Calculated properties

Calculations on Ca4PBiO [#107] (biaxially strained by +0.5% in the (100) plane) with PBE yield an average volume per atom of 25.0 Å3/atom.
Calculations on GaAl7P8 [#6] (-2% strain applied along the [010] axis) with r2SCAN (remark: without LO-TO splitting) yield an ω_max(Γ) of 446 1/cm.
Calculations on Na2AgSbO4 [#187] with revPBE yield an average volume per atom of 16.3 Å3/atom.
With PBEsol, we obtain for SiGe3O8 [C2] a computed smallest valence-to-conduction band gap at the same k-point of 3.746 eV.
With PBE, we obtain for CuCdZnO3 [#44] an average volume per atom of 13.2 Å3/atom.
With rev-vdW-DF2, we obtain for Cd4Se3Te [#123] an average volume per atom of 24.5 Å3/atom.
Calculations on Na2SnPbI6 [#123] with GW (G₀W₀@PBE) yield a computed smallest valence-to-conduction band gap at the same k-point of 0.985 eV.
With PBE, we obtain for Ce4AuZnCu2 [#47] a calculated density of 9.125 g/cm³, a mean nearest-neighbor separation of 2.975 Å, a lattice parameter a of 4.226 Å, a cell parameter along the b axis of 6.353 Å, a lattice parameter c of 6.439 Å and a mean Zn-site bond distance (CN = 12) of 3.162 Å.
Calculations on Pb2AlTaO6 [#225] with PBEsol yield a computed smallest valence-to-conduction band gap at the same k-point of 2.617 eV.
Calculations on titanium oxyfluoride (TiOF2) [#123] (pressure: 3 GPa) with LDA (remark: doubtful) yield an electron effective mass of 1.26 m_e.
With HSE06@PBE, we obtain for rock-salt CaO [Fm-3m] a computed smallest valence-to-conduction band gap at the same k-point of 6.042 eV. When it is measured, the smallest direct gap is 6.88 eV (NaCl type, single crystal, 2 K, direct gap at X point).
With LDA, we obtain for Cs2NaYCl6 [Fm-3m] (at 1.5 GPa) an average volume per atom of 26.9 Å3/atom. As measured, Cs2NaYCl6 (Fm-3m) at ambient pressure has a volume of 30.97 Å³/atom (diffraction).
Calculations on Ga4TeSe2S [#156] with PET-OMat-S+D3(BJ) (machine-learned potential) yield an elastic tensor component C44 of 8.49 GPa and a polycrystalline Poisson's ratio ν (Hill average) of 0.259.
Calculations on HfRu3AlN3 [#187] with PBE yield a computed E_g of 0.00 eV.
Calculations on Sr2ZrRuO6 [#87] (+2% strain applied along the [001] axis) with PBE yield a lattice parameter a of 5.674 Å, a lattice parameter c of 8.330 Å, a calculated density of 5.740 g/cm³, a mean nearest-neighbor separation of 2.145 Å, a shortest bond length from Sr to its first coordination sphere of 2.662 Å and a maximum first-shell Sr–neighbour separation r_max of 3.144 Å.
With PBEsol, we obtain for Fe2CoCu [Cmcm] a magnetic moment per atom of 1.66 μB/atom.
Calculations on Ag2H6SeSO10 [#1] with PBEsol (remark: doubtful) yield a harmonic average of the effective mass of holes over crystal directions of 3.794 m_e.
Calculations on MoReSe4 [#187] with PBE yield an average DOS within approximately ±0.2 eV of the Fermi level of 0.548 states/eV per atom.
With CHGNet 0.3.0 (machine-learned potential), we obtain for NbTa2O6 [#164] (biaxially strained by -2.4% in the (0001) plane) an average volume per atom of 10.4 Å3/atom.
Calculations on alpha-rhombohedral boron (biaxially strained by -2.4% in the (10-10) plane) with PBEsol yield a low-frequency dielectric constant of 9.7. As measured, unstrained B (β-B, R-3m) has a static permittivity of 13 (at 0.5 MHz).
With PBEsol, we obtain for RuCo [#166] (constrained to the RuIr lattice) (remark: doubtful) a magnetic moment per atom of 0.72 μB/atom.
With EDIP (force field), we obtain for 27R-silicon carbide (-0.8% strain applied along the [1-100] axis) a strain energy per atom of 0.805 meV/atom and an applied uniaxial stress (σ > 0 for tension) of -3.103 GPa.
Calculations on NiFe [#141] with PBEsol yield an average volume per atom of 10.8 Å3/atom. As measured, NiFe (P4/mmm) has a volume of 11.49 Å³/atom (diffraction).
Calculations on GeSi3O8 [Immm] with LDA (remark: doubtful: it includes the strain energy of another functional's geometry) yield an energy relative to the ordered Cmmm structure of 3.497 meV/atom.
Calculations on Au3CuI4 [#166] with PBE yield an average DOS within approximately ±0.2 eV of the Fermi level of 0.448 states/eV per atom.
With PBE, we obtain for NiAs-type CuSn [P63/mmc] an average DOS within approximately ±0.2 eV of the Fermi level of 0.333 states/eV per atom and an avg. Fermi velocity v_F of 11.05 10⁵ m/s.
With MACE-MPA-0 (machine-learned potential), we obtain for inverse perovskite Ba3PbO [Pm-3m] a G_VRH of 20.26 GPa, a VRH Young's modulus of 50.84 GPa, an elastic tensor component C11 of 61.13 GPa, an elastic tensor component C12 of 21.27 GPa, an elastic tensor component C44 of 20.48 GPa and a polycrystalline Poisson's ratio ν (Hill average) of 0.255.
With PBEsol, we obtain for Sn2TiSiO8 [#35] a formation enthalpy of -2.31 eV atom⁻¹.
With PBE, we obtain for RbYCr2O6 [#123] (-1.2% strain applied along the [100] axis) a lattice parameter c of 7.444 Å, a calculated density of 5.543 g/cm³, a mean nearest-neighbor separation of 2.051 Å, a shortest bond length from O to its first coordination sphere of 1.853 Å, a maximum first-shell O–neighbour separation r_max of 1.976 Å and an average strain perpendicular to the loading direction of 0.361 %.
With HSE06@PBE, we obtain for barium indium tantalate (Ba2InTaO6) [#123] (biaxially strained by -0.5% in the (110) plane) a computed smallest valence-to-conduction band gap at the same k-point of 3.829 eV.
With HSE06@PBE, we obtain for GaAlS3 [#8] a computed smallest valence-to-conduction band gap at the same k-point of 2.341 eV.
Calculations on HfWC2 [R-3m] (+1.2% biaxial strain in the (11-20) plane) with r2SCAN yield a lattice parameter a of 3.189 Å, a lattice parameter c of 15.74 Å, a calculated density of 14.02 g/cm³, a mean nearest-neighbor separation of 2.228 Å, a shortest bond length from W to its first coordination sphere of 2.210 Å and a maximum first-shell W–neighbour separation r_max of 2.233 Å.